Computed values

Formula; Symmetry; Case; Theory; Remark; Result; lab value
orthorhombic PtNi2GaAl2; #65; -; DFT-PBE; -; enthalpy of formation -0.6 eV atom⁻¹; -
trigonal Sc2InN3; #164; on the lattice of Sc2GaN3; DFT-PBE; -; "mean clamped-ion dielectric constant 9.158; long-wavelength index of refraction (isotropic average) 3.026; birefringence (n_e − n_o) -0.109"; -
tetragonal silver indium telluride; #115; at 0.5 GPa; MS2; doubtful: the gap is so narrow that the bands may be crossed or inverted; calculated direct gap E_g,dir 0.041 eV; AgInTe2 (I-42d) at ambient pressure: smallest direct gap = 1.12 eV (300 K, absorption)
Sc3V3N8; P-6; -; PET-OMAD-S (machine-learned potential); -; "C44 22.25 GPa; Voigt-Reuss-Hill Poisson ratio ν_VRH 0.457"; -
trigonal CdZnTe2; #156; -; DFT-PBEsol; -; calculated direct gap E_g,dir 0.699 eV; -
cassiterite (tin dioxide); -; +0.75% uniaxial strain along [100]; rigid-ion Morse (force field); without LO-TO splitting; highest optical phonon frequency at Γ 853 cm^-1; unstrained SnO2 (P42/mnm): highest zone-centre phonon = 781 cm⁻¹ (Raman)
baddeleyite titanium dioxide; -; +1.6% biaxial strain in the (001) plane; DFT-PBEsol; -; "first-shell O bond distance (max.) 2.234 Å; ε_zz (z normal to the (001) plane) -1.144 %"; -
3C-silicon carbide; #216; +1% biaxial strain in the (001) plane; DFT-PBE; -; "E_strain 2.696 meV per atom; average in-plane stress (tensile positive) 4.122 GPa"; -
WMo2VSe8; P-6m2; +1% biaxial strain in the (0001) plane; PBE+D3(BJ); -; V/N 20 Å³ per atom; -
tetragonal Ti2CO2; #119; -; DFT (LDA); -; calculated electronic band gap 0.8 eV; -
Si2GeO6; C222; -1% biaxial strain in the (100) plane; DFT-PBEsol; -; "a 5.194 Å; lattice parameter b 8.954 Å; unit-cell parameter c 5.610 Å; ρ_calc 2.861 g/cm³; mean nearest-neighbour (NN) spacing 1.628 Å; smallest first-neighbour distance of germanium 1.730 Å"; -
BiSbSeTe2; -; ultrathin sheet, +1.5% biaxial strain in its plane; r²SCAN+D3(BJ); -; calculated direct gap E_g,dir 1.122 eV; -
tetragonal Ca2SbVO6; #87; -; DFT (LDA); -; "average DOS within approximately ±0.2 eV of the Fermi level 0.566 states/eV per atom; spin polarization near the Fermi level 79.95 %; largest local spin magnetic moment μ_spin 1.296 Bohr magnetons"; -
Co2ZrSi2; I4/mmm; -2.25% uniaxial strain along [110], other dimensions held; SevenNet-0 (machine-learned potential); without LO-TO splitting; highest optical phonon frequency at Γ 468 cm^-1; -
monoclinic GaAl2N3; #8; -0.75% biaxial strain in the (010) plane; DFT-PBEsol; -; "a 11.40 Å; lattice parameter b 3.152 Å; unit-cell parameter c 7.364 Å; ρ_calc 4.305 g/cm³; mean nearest-neighbour (NN) spacing 1.893 Å; smallest first-neighbour distance of aluminum 1.882 Å"; -
cubic cesium hexachloropalladate(IV); #225; -; DFT-PBEsol; -; "ρ_calc 3.693 g/cm³; mean nearest-neighbour (NN) spacing 2.602 Å; a 10.17 Å; mean radius of the first coordination shell around the chlorine site 2.316 Å"; a = 10.16 Å (K2PtCl6 type)
tetragonal BaIn2; #129; -4.5% uniaxial strain along [110]; DFT-HSE06; -; calculated electronic band gap 0.0 eV; -
B2 CoGa; -; -4.5% biaxial strain in the (001) plane, other dimensions held; DFT-r2SCAN; -; "average DOS within approximately ±0.2 eV of the Fermi level 0.472 states/eV per atom; Fermi velocity averaged over the Fermi surface 3.240 10⁵ m/s; E_strain 72.85 meV per atom; average in-plane stress (tensile positive) -24.35 GPa"; -
Ta2W3; Fmmm; -2% uniaxial strain along [100]; DFT-PBEsol; -; "average DOS within approximately ±0.2 eV of the Fermi level 0.525 states/eV per atom; E_strain 6.887 meV per atom; σ (uniaxial, tension positive) -7.185 GPa"; -
monoclinic Sr3Ta2S7; #12; at 1 GPa; rev-vdW-DF2; doubtful; average DOS within approximately ±0.4 eV of the Fermi level 0.241 states/eV per atom; -
monoclinic Ge2SnN4; #9; -; DFT-PBEsol; -; bulk modulus B_0 137 GPa; -
trigonal In2GaAl3Sb6; #156; -; PET-OMat-S (machine-learned potential); -; enthalpy of formation -0.1 eV atom⁻¹; -
fluorite-type Al2Cu; #225; +1% biaxial strain in the (111) plane, other dimensions held; DFT-PBEsol; -; "mean nearest-neighbour (NN) spacing 2.488 Å; smallest first-neighbour distance of copper 2.488 Å; first-shell Cu bond distance (max.) 2.501 Å"; -
cubic Mg3Sn; #221; -; DFT-PBE; -; "Voigt-Reuss-Hill Poisson ratio ν_VRH 0.272; polycrystalline longitudinal sound velocity 4.579 km/s; S-wave velocity of the polycrystalline material 2.564 km/s; Debye temperature Θ_D from the average sound velocity 300.6 K"; -